Simulation summary

Formula	Symmetry	Theory	Calculated band gap [eV]	measured
BaPb2	Pnma, #62	DFT-r2SCAN	0.05	-
Li2YScSe2S2	R-3m	DFT-HSE06	2.09	-
TlSn2Br5	P21/c, #14	DFT-HSE06	3.24	-
In6Ga2SeS7	P1, #1	DD-r²SCANH with spin-orbit coupling	2.33	-
PtSnSe	P213, #198	DFT-HSE06	0.79	-
PbSnS2	P21/m, #11	r²SCAN+rVV10	1.00	PbSnS2 (Pnma): optical gap 1.05 eV
LuBeF5	Pnma, #62	PBE0	10.44	-
calcite-type AlBO3	-	DD-RSH-CAM	10.30	-
LiSH	P4/nmm, #129	DFT-HSE06	3.94	-
SbSiTe3	R-3, #148	DFT-HSE06	1.14	band gap 0.6 eV (powder, optical absorption edge)
Tl4PdI6	P4/mnc, #128	DFT-HSE06	1.36	-
RbNaSn2Sb2	P3m1, #156	DFT-HSE06	0.49	-